First-principles data

crystal & symmetry & system & theory & remark & result & lab value \\
\hline
BaTiTe3 & P3m1 & - & GGA-PBEsol & doubtful: the gap is so narrow that the bands may be inverted & mean electron effective mass 0.50 m_e & - \\
YLuTi2O7 & C2 & - & LMBJ & - & calculated smallest direct gap 4.682 eV & - \\
CsPdO6Cl & P312 & - & SevenNet-l3i5 (machine-learned potential) & - & volume 16.6 Å³/atom & - \\
ordered TiSi0.5Ge0.5O4 & Pmma & keeping the Sn2SiGeO8 lattice & GGA-PBEsol & - & hole mass (harmonic mean over directions) 1.710 m_e & - \\
SnBrCl & Cmmm & - & rev-vdW-DF2 & - & lowest optical phonon at the zone centre (negative if imaginary) -26.45 cm⁻¹ & - \\
MgInSnAs & P4mm & - & GGA-PBEsol & - & density of states within about 0.2 eV of the Fermi level 0.452 states/eV per atom & - \\
Nb3Ru4Sn & R-3m & - & PET-MAD-S 1.6 (machine-learned potential) & - & lowest optical phonon at the zone centre (negative if imaginary) 89.01 cm⁻¹ & - \\
NiCu6Ge & P-6m2 & keeping the PdCu6Ge lattice & HSE06 hybrid DFT & - & density of states within about 0.2 eV of the Fermi level 0.244 states/eV per atom & - \\
Cs2BaCd2Se4 & C2/m & - & GGA-PBEsol & - & bulk modulus 20 GPa & - \\
VReSe2Te2 & P-6m2 & - & GGA-PBEsol & - & net magnetic moment 0.14 μB/atom & - \\
Ni7Pd2 & P-31m & - & optB88-vdW & - & net magnetic moment 0.56 μB/atom & - \\
ZrTa2Fe3 & P4/mmm & opposite spins on successive (110) layers & DFT-LDA & - & net magnetic moment 0.00 μB/atom & - \\
C20H14S2 & P2_1/c & pressure: 2 GPa & HSE06+D3 & - & volume 9.0 Å³/atom & C20H14S2 (P21/c) at ambient pressure: volume 10.11 Å³/atom (93 K, diffraction) \\
C5H4N2O3Te2 & P-1 & - & rVV10 & doubtful: the cell isn't fully relaxed & hole mass (harmonic mean over directions) 1.732 m_e; shear modulus (Hill average) 6.40 GPa; Young's modulus (Hill average) 17.01 GPa; Poisson's ratio (Hill average) 0.329 & - \\
Ni5Te8 & C2/m & - & DFT-LDA & - & density of states within about 0.4 eV of the Fermi level 0.593 states/eV per atom & - \\
Cs2FeBrF6 & I4/mmm & opposite spins on successive (101) layers & mTASK & - & largest spin moment on one atom 4.388 μB & - \\
GaAlBSb3 & Cm & P1-ordered, unlike-pair fraction 57% & r2SCAN meta-GGA & - & energy relative to the Cm order 25.25 meV/atom & - \\
Cr2Pt2AgAu3 & Fmmm & - & GGA-PBEsol & - & volume 15.7 Å³/atom & - \\
VMoF6 & R-3 & - & GGA-PBEsol & - & largest spin moment on one atom 2.252 μB & - \\
ordered NaSbSe0.5S1.5 & R-3m & - & MS-B86bl & - & mean electron effective mass 0.24 m_e & - \\
C10Br8N2 & P2_1/c & - & r2SCAN+D3(BJ)-ATM & - & volume 21.0 Å³/atom & - \\
TaCr2B4 & Immm & - & MACE-MPA-0 (machine-learned potential) & - & volume 8.8 Å³/atom & - \\
MoZn12 & Im-3 & - & r2SCAN+rVV10 & - & volume 14.9 Å³/atom & - \\
C5FeO5 & C2/c & at 1 GPa & HSE06+D3 & doubtful & hole mass (harmonic mean over directions) 5.763 m_e & - \\